{"formula": "CaAl2S4", "sg": "R-3m, no. 166", "measured": "CaAl2S4 (Fddd): optical gap = 4.83 eV (at 13 K, by optical absorption, on a single crystal)", "xc": "DD-r2SCANH", "calculated smallest direct gap [eV]": 3.670}
{"formula": "Ga2TaAsO8", "sg": "Cmmm, no. 65", "xc": "PBEsol", "calculated smallest direct gap [eV]": 1.155}
{"formula": "Rb2CaMgF6", "sg": "Fm-3m, no. 225", "case": "under 3 GPa pressure", "xc": "HISS", "calculated smallest direct gap [eV]": 10.68}
{"formula": "smithsonite (ZnCO3)", "sg": "R-3c, no. 167", "case": "under 1.5 GPa pressure", "xc": "HSE06", "calculated smallest direct gap [eV]": 6.848}
{"formula": "Cs2TiBr6", "sg": "Fm-3m", "case": "on the lattice of Cs2ZrBr6", "xc": "LDA", "calculated smallest direct gap [eV]": 1.490}
{"formula": "wurtz-stannite Cu2CdSiSe4", "case": "+4.5% shear, axes [100] and [001]", "xc": "SCAN0", "calculated smallest direct gap [eV]": 2.417}
{"formula": "ScSbSe3", "sg": "P2_1/m, no. 11", "case": "uniaxial ε_[100] = +2%, ε⊥ = 0", "xc": "DD-RSH-CAM", "calculated smallest direct gap [eV]": 1.594}
{"formula": "wurtzite InP", "sg": "P6_3mc, no. 186", "measured": "InP (P63mc): band gap = 1.42 eV (nanostructure, 300 K, photoluminescence)", "xc": "evGW0@PBEsol", "calculated smallest direct gap [eV]": 1.240}
{"formula": "ordered AlAs0.5Sb0.5", "sg": "Pmn2_1, no. 31", "xc": "DSH", "calculated smallest direct gap [eV]": 1.401}
{"formula": "Ga4Al3As3Sb4", "sg": "R3m, no. 160", "xc": "HSE06", "calculated smallest direct gap [eV]": 0.250}
{"formula": "Al5Bi2AsSb2", "sg": "R3m, no. 160", "xc": "evGW0@r2SCAN", "calculated smallest direct gap [eV]": 0.770}
{"formula": "CsBrF2", "sg": "Pnnm, no. 58", "case": "(010) in-plane biaxial strain of +1.5%", "xc": "DD-r2SCANH", "calculated smallest direct gap [eV]": 8.081}
{"formula": "kesterite Ag2ZnSnTe4", "xc": "evGW0@r2SCAN", "calculated smallest direct gap [eV]": 0.820}
{"formula": "Sb2Te3", "sg": "P2_1/m, no. 11", "xc": "HSE06", "calculated smallest direct gap [eV]": 0.636}
{"formula": "HgZn4SeTe4", "sg": "Cm", "case": "+1.5% biaxial strain in the (001) plane", "xc": "PBEsol", "calculated smallest direct gap [eV]": 0.466}
{"formula": "In2GeI4", "sg": "C2/m", "xc": "HSE06", "calculated smallest direct gap [eV]": 1.279}
{"formula": "MgSnBr6", "sg": "R-3", "case": "-3% biaxial strain in the (0001) plane", "xc": "HSE06", "calculated smallest direct gap [eV]": 2.366, "ΔE vs. the undeformed cell [meV per atom]": 6.590, "half-trace of the in-plane stress tensor (compression negative) [GPa]": -1.300}
{"formula": "Cs4H4TeS3", "sg": "Cm, no. 8", "xc": "r2SCAN+D3(BJ)", "calculated smallest direct gap [eV]": 1.530}
{"formula": "BiCuO2", "sg": "P6_3/mmc, no. 194", "xc": "DD-RSH-CAM", "calculated smallest direct gap [eV]": 3.424}
{"formula": "ordered Mg0.25Zn0.75Se", "sg": "P-4m2, no. 115", "xc": "QSGW", "calculated smallest direct gap [eV]": 3.562}
{"formula": "BaCu2O2", "sg": "I41/amd", "case": "at 6 GPa", "xc": "HSE06", "calculated smallest direct gap [eV]": 2.748}
{"formula": "ordered AlP0.5As0.5", "sg": "Pmc2_1, no. 26", "case": "+1% [100] uniaxial strain", "xc": "HSE06", "calculated smallest direct gap [eV]": 2.387}
{"formula": "Ti2Sn3S7Se3", "sg": "P3m1, no. 156", "xc": "revPBE0", "calculated smallest direct gap [eV]": 1.655}
{"formula": "CF5NS2", "sg": "P-1", "case": "at 1 GPa", "xc": "HSE06+D3(BJ)", "calculated smallest direct gap [eV]": 4.696}